First-principles data

[HSEsol] CrTiP (P-62m): average volume per atom = 12.1 Å³ per atom; vs measured: volume 12.96 Å³/atom (diffraction)
[DFT-r2SCAN] Ti6GeSb (Pm-3): average volume per atom = 16.8 Å³ per atom
[PET-OMAD-S (machine-learned potential)] PdPt5Ta4 (P4/mmm), +1.5% uniaxial strain along [100]: energy difference ΔE with respect to the unstrained lattice = 2.998 meV/atom, uniaxial tensile stress (negative in compression) = 3.862 GPa
[OFR2] Cu3Au-type InNi3, +3% shear strain between [001] and [110]: magnetization M = 0.19 μB per atom
[DFT-PBEsol] CoRu2Sb (Fm-3m), +1% biaxial strain in the (111) plane: orbital magnetic moment of the most magnetic element = 0.146 μ_B, energy difference ΔE with respect to the unstrained lattice = 3.336 meV/atom, average in-plane stress (σxx + σyy)/2 (tensile > 0) = 3.920 GPa
[DFT-r2SCAN] CrW3O12 (Cm), +2% biaxial strain in the (001) plane: energy difference ΔE with respect to the unstrained lattice = 2.461 meV/atom, average in-plane stress (σxx + σyy)/2 (tensile > 0) = 2.378 GPa
[DFT-PBEsol] MgHgS2 (Pmc21) (remark: doubtful): static dielectric constant ε0 = 11.3
[GLLB-SC] Tl2ZnF4 (I4/mmm): effective mass of electrons = 0.53 m_0
[PBE0] cubic antiperovskite SnCa3O, +1.5% biaxial strain in the (110) plane: calculated VBM–CBM gap = 1.07 eV
[Stillinger-Weber (force field)] Zn3Cd3S2Se4 (Pm) (remark: without LO-TO splitting): ω_max(Γ) = 427 cm⁻¹
[PET-OMat-S (machine-learned potential)] Pt9MnNb2 (P4/mmm): C44 = 110.9 GPa, νH = 0.322, aggregate compressional wave velocity VP = 4.437 km/s, polycrystalline transverse sound velocity = 2.273 km/s, Debye temperature derived from elastic moduli = 302.1 K
[mTASK] SnMnCl6 (P312), on the lattice of MgSnCl6: magnetization M = 0.62 μB per atom
[DFT-r2SCAN] Ga3Fe4Ge (R3): average volume per atom = 13.1 Å³ per atom
[PET-MAD-S 1.6 (machine-learned potential)] ZrCuN2 (P3m1): average volume per atom = 11.8 Å³ per atom
[DFT-HSE06] HgLi2SiS3Se (Cm), Cm order with 50% unlike pairs: average volume per atom = 21.8 Å³ per atom
[vdW-DF] V2FeTeS5 (Cm): average volume per atom = 21.1 Å³ per atom
[DFT (LDA)] AgSbSn (R-3m): calculated VBM–CBM gap = 0.00 eV
[DFT-HSE06] PbCs2F2Br4 (C2/m): mass density = 4.229 g/cm³, average nearest-neighbor distance ⟨dNN⟩ = 2.555 angstrom, lattice parameter along the a axis = 13.45 angstrom, length of lattice vector b = 7.728 angstrom, unit cell dimension c = 7.787 angstrom, lattice angle β of the conventional cell = 126.3 °
[MACE-MPA-0 (machine-learned potential)] InPt5Ge (P4/mmm): C44 = 60.12 GPa, νH = 0.367, aggregate compressional wave velocity VP = 4.003 km/s, polycrystalline transverse sound velocity = 1.835 km/s, Debye temperature derived from elastic moduli = 241.1 K
[EAM (force field)] Mo6WTa2 (C2/m), +1% uniaxial strain along [001]: average volume per atom = 16.2 Å³ per atom
[WC] MgNi7 (Fm-3m), +0.5% biaxial strain in the (001) plane: calculated VBM–CBM gap = 0.00 eV
[DFT-PBEsol] AlPt2Pd2 (I4/mmm), +2% uniaxial strain along [100]: calculated VBM–CBM gap = 0.00 eV
[EAM (force field)] Co4WTi5 (P4/mmm): polycrystalline shear modulus in the Voigt-Reuss-Hill approximation = 47.00 GPa, isotropic Young's modulus in the Voigt–Reuss–Hill (VRH) scheme = 127.0 GPa, C11 = 166.8 GPa, C12 = 130.4 GPa, C13 = 131.8 GPa, C33 = 162.8 GPa
[MS-PBEl] CaCoGa6 (P4/mmm): near-Fermi-level density of states (DOS, window half-width ≈ 0.2 eV) = 0.358 states/eV per atom